DFT results

r²SCAN gives Tl2PdHgF6 in C2/m an average volume per atom of 18 A^3/atom.
rMS-RPBEl gives CaMgAsO4F in C2/c (under 12 GPa pressure) an average volume per atom of 11 A^3/atom. In the lab, CaMgAsO4F (C2/c) at ambient pressure shows a volume of 12.11 Å³/atom (diffraction).